Calculated properties

- R-Nb2O5 (C2/m): PET-OMat-S (machine-learned potential) volume 15 Å³ per atom [experiment: volume 14.64 Å³/atom (diffraction)]
- Mg3Co4Si4 (I-43m): PBEsol volume 15 Å³ per atom
- CuAgHgSnS4 (I-4): HSE06 volume 23 Å³ per atom
- chalcopyrite AgTlSe2 (I-42d): PBEsol volume 28 Å³ per atom [experiment: AgTlSe2 (P-31m): volume 28.01 Å³/atom (diffraction)]
- Zr2GeS5Te (Cm): rVV10 volume 25 Å³ per atom
- Al4NPAs2 (I-4): PBEsol volume 18 Å³ per atom
- AgZnHgI5 (P1): rev-vdW-DF2 volume 39 Å³ per atom
- CuAlS2 (P3m1): HSE06 volume 19 Å³ per atom [experiment: CuAlS2 (I-42d): volume 18.57 Å³/atom (diffraction)]